Simulation summary

| Crystal | Symmetry | Method | Remark | Result | lab value |
|---|---|---|---|---|---|
| Fr2VS2 | Ibam | r2SCAN+rVV10 | - | energy offset ΔE to the next same-spin valence band 0.00 eV | - |
| LaScNi2P2 | P-3m1 | DFT (r2SCAN) | - | mean atomic volume 16.7 Å³ per atom | - |
| Rb2AsF6 | Fm-3m | DFT (r2SCAN) | - | fluorine 2p occupation number per atom 5.5; mean energy of the filled fluorine 2p states measured from the valence band edge -5.43 eV | - |
| HoCuPb | P63/mmc | DFT (r2SCAN) | - | shortest Cu–Pb bond length 2.62 Å; shortest Ho–Cu bond length 3.21 Å | - |
| Rb3Ce2YTe6 | C2/m | r2SCAN+rVV10 | - | formation energy -1.66 eV atom⁻¹ | - |
| VCuSb | P4/nmm | DFT (r2SCAN) | - | magnetic moment per atom 0.00 μB per atom | - |
| RuBr2Cl | Amm2 | r2SCAN+rVV10 | - | saturation magnetization 0.042 T; degree of spin polarisation at the Fermi energy -60 % | - |
| MnPd4Sb | C2/m | DFT (r2SCAN) | - | formation energy -0.41 eV atom⁻¹ | - |
| SrPdP | P63/mmc | DFT (r2SCAN) | - | bulk resistivity times mean free path along the axis where the product is largest 160 ×10⁻¹⁶ Ω m² | - |
| Mg2Pd6P | Immm | DFT (r2SCAN) | elastically unstable | elastic constant C44 -2.6 GPa; elastic constant C55 -1.4 GPa; elastic constant C66 38.6 GPa | - |
| AuIr2Te4 | Fd-3m | r2SCAN+rVV10 | - | elastic constant C11 138 GPa; elastic constant C12 79.8 GPa; elastic constant C44 26.3 GPa | - |
| Ca8In2Ge | C2/m | DFT (r2SCAN) | - | saturation magnetization 0.059 T; degree of spin polarisation at the Fermi energy 62 % | - |
| Mg3RhGa3 | C2/m | DFT (r2SCAN) | - | shortest Rh–Ga bond length 2.43 Å; smallest gallium–gallium separation d_min 2.55 Å; shortest Mg–Ga bond length 2.73 Å; shortest Mg–Rh bond length 2.76 Å | - |
| CuAuSi | F-43m | DFT (r2SCAN) | - | wavelength at the reflectance minimum 420 nm; reflectivity at the dip 24 % | - |
| PuRh2Au | P4/mmm | DFT (r2SCAN) | - | L* value 76; a* coordinate in CIELAB color space -2; b* (CIELAB color) -6; chroma (C*ab) 6 | - |
| SrZnOS | Pnma | hybrid DFT (HSE06) | - | calculated bandgap energy 3.80 eV | - |
| SrAu4Ge3 | P4/mmm | DFT (r2SCAN) | - | interband contribution to ε2 at 3 eV 12; interband contribution to ε2 at 5 eV 6.3 | - |
| Fe2CoGe | F-43m | DFT (r2SCAN) | metallic, and in good metals electrons carry most of the heat | κe at room temperature (Wiedemann–Franz, PBEsol) 56 W/(m·K); B/G ratio 2.34; longitudinal wave velocity 5.66 km/s; speed of sound (transverse waves) 2.95 km/s; average acoustic velocity 3.30 km/s; Debye temperature θD 435 K; κph,min 1.3 W/(m·K) | - |
| RbCdSbI6 | P312 | r2SCAN+rVV10 | - | shortest Cd–I bond length 2.99 Å; shortest Sb–I bond length 3.03 Å; shortest Rb–I bond length 3.57 Å | - |
| Pt8Al2Ge | C2/m | DFT (r2SCAN) | - | σ_abs/V for a small spherical nanoparticle in water at λ = 400–700 nm 16 μm²/μm³; σ_abs/V for a small spherical nanoparticle in water at λ = 700–1350 nm 4.4 μm²/μm³ | - |
| LaFeGe3 | I4mm | DFT (r2SCAN) | - | mean atomic volume 19.2 Å³ per atom | volume 19.01 Å³/atom (295 K, diffraction) |
| KMnF4·H2O | C2/c | r2SCAN+U | - | mean atomic volume 11.8 Å³ per atom | volume 12.18 Å³/atom (diffraction) |
| Rb2CO3 | P21/c | DFT (r2SCAN) | - | electron m* at 10° relative to the a–b plane normal 0.53 m₀; conduction-band effective mass along b 0.60 m₀; electron effective mass at 10° from the a axis 0.61 m₀ | - |
| BaAg2InTe4 | I-42m | r2SCAN+rVV10 | - | principal EFG component Vzz at the In site 0.19 ×10²¹ V/m²; EFG asymmetry (In) 0.00; In quadrupolar coupling constant CQ (absolute value) 3.50 MHz; highest NQR transition frequency for In 0.583 MHz; principal EFG component Vzz at the Te site -38.6 ×10²¹ V/m²; EFG asymmetry (Te) 0.11 | - |
| Eu2ThH8 | Immm | DFT (r2SCAN) | - | magnetic moment per atom 0.00 μB per atom | - |
| RbK2TlBr4 | P2/m | r2SCAN+rVV10 | - | shortest K–Br bond length 3.26 Å; shortest Tl–Br bond length 3.34 Å; shortest Rb–Br bond length 3.37 Å | - |
| Co3O5F | P2/m | r2SCAN+U | - | cobalt 3d occupation number per atom 7.0; EF-referenced center of mass of the occupied Co 3d partial DOS -3.54 eV; oxygen 2p occupation number per atom 4.8; EF-referenced center of mass of the occupied O 2p partial DOS -3.92 eV; fluorine 2p occupation number per atom 5.6; EF-referenced center of mass of the occupied F 2p partial DOS -5.93 eV | - |
| YbRhIn5 | P4/mmm | DFT (r2SCAN) | - | plasma frequency ωp 4.53 eV; r.m.s. Fermi speed 6.93 ×10⁵ m/s; ρ·λ 17.3 ×10⁻¹⁶ Ω m²; smallest intraband plasma frequency 3.90 eV; largest principal plasma frequency 4.81 eV; electrical resistivity times electron mean free path (ρ·λ) for transport along the best axis 15.5 ×10⁻¹⁶ Ω m² | - |
| CaFe2(SeO3)4 | P1 | r2SCAN+U shifted to the HSE06 gap | - | direct optical absorption onset E_onset at 1 μm⁻¹ 3.41 eV; calculated excess of the optical onset over the energy gap 0.09 eV; direct optical absorption onset E_onset at 10 μm⁻¹ 3.88 eV; 589 nm absorption coefficient due to k-conserving transitions 0.00 per μm; ideal solar cell efficiency for a 0.5 μm thick absorber with direct absorption only 1.7 % | - |
| RbPuVF6 | Imma | r2SCAN+U | - | mean Bader basin volume V_Bader of Rb 27.0 Å3; mean Bader basin volume V_Bader of Pu 18.1 Å3; mean Bader basin volume V_Bader of V 11.3 Å3; mean Bader basin volume V_Bader of F 15.3 Å3 | - |
| Rb2MgSnTe4 | I-42m | r2SCAN+rVV10 | - | mean atomic volume 35.7 Å³ per atom | - |
| Sc2Fe2Ga | Immm | DFT (r2SCAN) | - | gallium 4p occupation number per atom 2.8; EF-referenced center of mass of the occupied Ga 4p partial DOS -2.88 eV | - |